MnCo3N (Pm-3m) | r2SCAN | largest atomic magnetic moment 3.88 Bohr magnetons | spontaneous magnetization 1.87 T | unsigned degree of spin polarisation at EF 15 % | energetic preference for ferromagnetism over the lowest-lying alternative ordering 214 meV per magnetic atom
monoclinic GaAlO3 | PBE | V/N 10.2 A^3/atom
rock-salt MnTe (Fm-3m) | r²SCAN+rVV10 | crystallographic density Dx 6.24 g/cm3; vs measured: MnTe (hexagonal, P63/mmc): density 6 g/cm³ (298 K)
Janus SnSeS (P3m1) | r²SCAN+rVV10 | crystallographic density Dx 5.15 g/cm3 | decomposition energy (negative if stable) 14 meV per atom | cohesive energy of the solid 3.55 eV/atom
CsBF4 (I41/amd) | an optimally tuned hybrid (PBE-based) | tuned fraction of short-range exact exchange 48.6 % | spread of the WF selected for tuning 1.68 Å²
Ba3Gd2Th5As10 (R-3m) | r²SCAN+rVV10 | shear modulus G 44 GPa | Young's modulus E 110 GPa
LaCoAlCmO6 (R3) | r2SCAN (remark: the magnetic order is undecided) | largest atomic magnetic moment 6.45 Bohr magnetons | spontaneous magnetization 0.76 T | energetic preference for ferromagnetism over the lowest-lying alternative ordering 0.0 meV per magnetic atom
AgBeAlTe3 (Cc) | HSE06 | formation energy -0.47 eV/atom
Zr2SiOS2 (P4/nmm) | PBE | formation energy -1.85 eV/atom
YI3 (R-3) | DD-r²SCANH with spin-orbit coupling | calculated bandgap energy 4.24 eV
KSc2InTe4 (R-3m) | HSEsol | calculated smallest direct gap 1.25 eV | crystallographic density Dx 5.12 g/cm3 | decomposition energy (negative if stable) 16 meV per atom
Cs2Pb2O3 (I213) | r2SCAN | V/N 27.1 A^3/atom
Li2FeTe2 (Ibam), double counting: following, kelvin: 600 | PBEsol+DMFT at 600 K, paramagnetic | DMFT gap in the paramagnetic phase 0.6 eV | largest screened local moment along one axis from paramagnetic DMFT 3.7 Bohr magnetons | maximum DMFT instantaneous local moment √⟨m_z²⟩ 3.77 Bohr magnetons
lithium metavanadate (LiVO3) (Pnma) | r²SCAN+rVV10 | formation energy -2.53 eV/atom
Hf3N3SeCl (R3m) | HSE06 | calculated smallest direct gap 3.01 eV
tin selenohypodiphosphate (Sn2P2Se6) (P21/c) | r2SCAN | V/N 27.0 A^3/atom; vs measured: volume 25.25 Å³/atom (diffraction)
K2LiAlF6 (P4/mmm) | DD-r²SCANH | difference between the lowest direct and fundamental band gaps (E_dir − Eg) in DD-r2SCANH 0.06 eV
CsHfF5 (P4/mmm) | HSE06 | calculated smallest direct gap 8.71 eV
Rb2HgSnTe4 (I-42m) | PBE | calculated bandgap energy 0.64 eV
CaU3Sb2Te3 (P63/mcm) | r²SCAN+rVV10 | largest atomic magnetic moment 2.81 Bohr magnetons | spontaneous magnetization 0.42 T | unsigned degree of spin polarisation at EF 79 % | energetic preference for ferromagnetism over the lowest-lying alternative ordering 14 meV per magnetic atom
Rb3LiSb4O12 (R3) | r2SCAN | V/N 16.5 A^3/atom
NbRhSb (P63mc) | PBE | net magnetic moment μ 0.00 μ_B/atom
LuYAl2O6 (Pmc21) | PBE | calculated bandgap energy 5.77 eV
UPtSi (Pnma), treated as non-magnetic | r2SCAN | crystallographic density Dx 13.98 g/cm3 | cohesive energy of the solid 5.92 eV/atom | total DOS at the Fermi energy 1.825 per eV per atom